Computed values

Q: What does PBEsol give for Hf3TiGe2 (space group Fmm2)?
A: The B0 is 140 GPa.

Q: What does HSE06 give for Cd2OS (space group P3m1) (at 1 GPa)?
A: The calculated band gap is 0.54 eV.

Q: What does r²SCAN give for alpha-silver aluminate (biaxial ε∥ = +0.8%, (10-10) plane)?
A: The c lattice constant is 18.54 angstrom, the theoretical density is 6.217 g cm⁻³, the average nearest-neighbour interatomic distance is 1.968 angstrom, the shortest Ag–neighbor distance in the first coordination shell is 2.129 angstrom, the maximum distance from Ag to its first-shell neighbors is 2.129 angstrom and the lattice strain perpendicular to the (10-10) planes is -0.390 %.
In experiments on unstrained AgAlO2 (3-layer polytype, R-3m), a = 2.887, c = 18.316 Å (powder XRD).

Task: estimate the PET-OMat-S (machine-learned potential) result for orthorhombic AsNiSb (space group Pmn21).
Answer: formation energy per atom -0.21 eV per atom

Task: estimate the r²SCAN result for monoclinic Ag3As11 (space group Cm).
Answer: calculated minimum direct energy gap 0.824 eV

Q: What does r²SCAN give for cubic Ba3Ge4Mg5 (space group P-43m)?
A: The formation energy per atom is -0.31 eV per atom.

Q: What does r²SCAN give for rhombohedral PdTeY2 (space group R-3m)?
A: The density of states N(E) averaged over approximately EF ± 0.2 eV is 0.623 states/eV per atom, the average vF is 3.322 10⁵ m/s, the Drude plasma energy ħω_p averaged over directions is 2.887 eV, the bare in-plane plasma frequency ωp,ab is 2.744 eV, the Drude ħω_p (c-axis component) is 3.154 eV and the (ρλ)_avg over directions is 24.23 10⁻¹⁶ Ω m².

Q: What does MS0 give for L12 Pt3Sn (space group Pm-3m) (biaxial ε∥ = -2%, (001) plane)?
A: The volume is 15.5 Å^3/atom.
Experiment gives unstrained Pt3Sn (Pm-3m) a volume of 16.00 Å³/atom (diffraction).